Task: estimate the r2SCAN result for a neutral Zn interstitial (Zn$_{\mathrm{i}}$) in Mg$_{14}$ZnGa in P$\bar{6}$m2, no. 187 (periodic cell with 48 atoms).
Answer: displacement d$_{max}$ of the most displaced host atom 1.201 Å

Task: estimate the PBEsol result for the (101) surface plane of Fe$_2$Pt$_3$Ni in P4/mmm, no. 123 (film thickness 10.4 Å).
Answer: net magnetic moment μ 1.29 μB per atom

Q: What does GW (G0W0@r2SCAN) give for a neutral S vacancy (site 2 of 2) in Cd4S3Se in P-4m2 (32-atom cell)?
A: The calculated largest energy gap near the Fermi level is 2.122 eV and the calculated energy gap between occupied and unoccupied states is 2.122 eV.

Q: What does vdW-DF3-opt1 give for a neutral Si vacancy (site 4 of 4) in SnSi2 in P2/m (24-atom cell, Si-rich) (remark: doubtful: it includes the strain energy of another functional's geometry)?
A: The formation energy E$_f$ is 1.01 eV.

Q: What does SevenNet-0 (machine-learned potential) give for a neutral Al-on-Sn antisite (4-fold site) in BaAl2Sn2 in P4/nmm (30-atom cell, from the pure elements) (remark: doubtful: it relaxed to a cell whose proportions differ from the given one's by over 8%)?
A: The formation energy E$_f$ is 0.24 eV.

Q: What does r2SCAN give for MgZn$_2$CoF$_8$ in P$\bar{1}$, no. 2?
A: The average volume per atom is 11.4 A^3/atom.

Q: What does HSE06 give for a neutral vacant S site (VS) (site 2 of 4) in Mg$_2$Zn$_3$S$_4$Se in Cm, no. 8 (periodic cell with 30 atoms)?
A: The calculated largest energy gap near the Fermi level is 2.910 eV and the calculated energy gap between occupied and unoccupied states is 2.910 eV.

Task: estimate the HSE06 result for the (010) surface of VMoAs4 in Cm (8.2 Å film).
Answer: calculated E$_g$ 0.00 eV

Task: estimate the BEEF-vdW result for the (11-20) surface of Ge3Si2C in P3m1 (9.3 Å film) (remark: doubtful: it includes the strain energy of another functional's geometry).
Answer: E$_{surf}$ 0.83 J m⁻²

Task: estimate the r2SCAN result for a neutral vacant Nb site (VNb) in TiNbCo$_6$ in Fm$\bar{3}$m, no. 225 (periodic cell with 32 atoms).
Answer: avg. 1NN radial relaxation around the defect (+ outward, − inward) -0.108 Å and displacement d$_{max}$ of the most displaced host atom 0.108 Å

Q: What does PBEsol give for Na$_2$Li$_2$PbSb$_2$ in R$\bar{3}$m, no. 166?
A: The directional harmonic mean hole mass ⟨1/m$_h$*⟩⁻¹ is 0.430 m0, the Hill shear modulus is 19.73 GPa, the Young's modulus (Voigt–Reuss–Hill average) is 48.27 GPa, the elastic modulus C$_{11}$ is 58.90 GPa and the elastic modulus C$_{12}$ is 15.12 GPa.

As measured, undoped CuAlTe2 (I-42d) has a band gap of 2.06 eV.
Q: What does HSE06 give for a Hf-for-Al substitution (HfAl) in chalcopyrite CuAlTe$_2$ (25% Hf-doped)?
A: The calculated largest energy gap near the Fermi level is 0.838 eV, the calculated energy gap between occupied and unoccupied states is 0.525 eV, the net magnetic moment of the simulation cell (spin only) is 1 Bohr magnetons and the highest spin moment of any atom is 0.569 Bohr magnetons.

Task: estimate the MEAM (force field) result for the (0001) surface plane of Mn$_3$Ni in P6$_3$/mmc, no. 194 (film thickness 7.8 Å).
Answer: E$_{surf}$ 1.43 J m⁻²

Task: estimate the HSEsol result for the (110) surface plane of Ru$_2$CoNi$_2$Al$_5$ in P4mm, no. 99 (film thickness 8.3 Å) (remark: doubtful: it includes the strain energy of another functional's geometry).
Answer: E$_{surf}$ 2.38 J m⁻²

Q: What does PBEsol give for a C-for-O substitution (CO) (5-fold site) in YAP (YAlO$_3$) (site fraction 1/24)?
A: The calculated largest energy gap near the Fermi level is 3.039 eV and the calculated energy gap between occupied and unoccupied states is 0.749 eV.

Task: estimate the PBEsol result for a neutral N vacancy in Ti2PdN in P63/mmc (32-atom cell).
Answer: electronic density of states near the Fermi level (within about 0.4 eV) 0.791 states/eV per atom